dolomite-type barium titanium borate | DD-r2SCANH with spin-orbit coupling | computed energy gap 5.4 eV
bcc gold | Meep, on r2SCAN | WGP extinction ratio at λ = 365 nm 14.8 dB | transmittance of the wire-grid polarizer at 365 nm 60 %
K₂LiBO₃ [C2, no. 5] | HSE | computed smallest direct gap 5.54 eV
PbS2 [Fd-3m] | r²SCAN | K_0 32 GPa
KGaTe₂ [I4̄2d, no. 122] | HSE06 with spin-orbit coupling | computed energy gap 2.0 eV
Ag2In2Te3S [C2], temperature: 600, bands: hse06, carriers: electrons, doping: 19 | AMSET without the carriers' screening of phonons (r2SCAN's bands fitted to HSE06's, with spin-orbit coupling) | μ_e (AMSET, 600 K) 300 cm²/Vs | AMSET electron mobility along the second-best axis at 600 K 287 cm²/Vs | polar optical phonon (POP) fraction of intrinsic electron scattering at 600 K 94 % | Fröhlich scattering rate for electrons in the pristine material at 600 K 42.9 per ps | μ_n from AMSET at 600 K and 10¹⁹ electrons/cm³ 193 cm²/Vs | σ (AMSET, n_e = 10¹⁹ cm⁻³, T = 600 K) 309 S/cm
Mg₂HgTe₃ [Cc, no. 9] | r²SCAN | density 5.10 g/cc | energy relative to competing phases 11 meV/atom | E_coh per atom 2.55 eV atom⁻¹
AgIn₅Te₈ [P4̄2m, no. 111] | r²SCAN | r2SCAN phonon thermal conductivity in the a direction at 300 K from Boltzmann transport theory 2.29 W/m·K | lattice thermal cond. κ_latt ∥ b (T = 300 K, r2SCAN, Boltzmann eq.) 2.29 W/m·K | lattice thermal conductivity κ_L in the c direction at 300 K from the phonon BTE with the r2SCAN functional 1.20 W/m·K | r2SCAN BTE mean free path Λ_50 at 50% thermal conductivity accumulation at 300 K 50.0 nm | κ_L (avg., isotopically pure, 300 K, r2SCAN-BTE) 1.94 W/m·K | 4-phonon to total scattering rate ratio for heat-carrying modes (phonon BTE, r2SCAN, 300 K) 16.6 %; vs measured: thermal conductivity 1.08 W/(m K) (polycrystal, 295 K, laser flash)
calcium ferrite-type MgAl2O4 [Pnma] | Boltzmann equation in r2SCAN | relative coherence contribution to the lattice thermal conductivity at 600 K (BTE, r2SCAN) 30.32 % | max-to-min anisotropy ratio of the phonon thermal conductivity at 600 K from r²SCAN BTE calculations 2.41 | smallest eigenvalue of the κ_L tensor at 600 K (r2SCAN-BTE) 3.48 W/m·K | average frequency-normalised phonon linewidth at 600 K (Boltzmann transport, r2SCAN) 4.16 % | average lattice thermal conductivity at 600 K (r2SCAN) 5.25 W/m·K
MnFe6Ga3 [P21/m] | r²SCAN | mean atomic volume 13 Å3/atom
V₃BO₆ [Pnma, no. 62], (011) facet | r²SCAN | surface energy γ 1.7 J m⁻²
BaCrReO₆ [P312, no. 149] | HSE06, on the structure from r2SCAN | electronic dielectric constant 4.25
Pd₃S₂ [R32, no. 155], (101̄4) facet | r²SCAN | surface energy γ 0.6 J m⁻²
Bi2Te2Se [R-3m], temperature: 600, bands: hse06, doping: 19 | r2SCAN's bands fitted to HSE06's (with spin-orbit coupling) | HSE06+SOC band gap of the bands used (negative for band overlap) 0.36 eV
Th₄Ge₃S [R3̄m, no. 166] | r2SCAN+rVV10 | ΔH_f -1.2 eV atom⁻¹
LuBiTe₃ [R3m, no. 160] | HSE06+D3 | net magnetization 0.0 μ_B/atom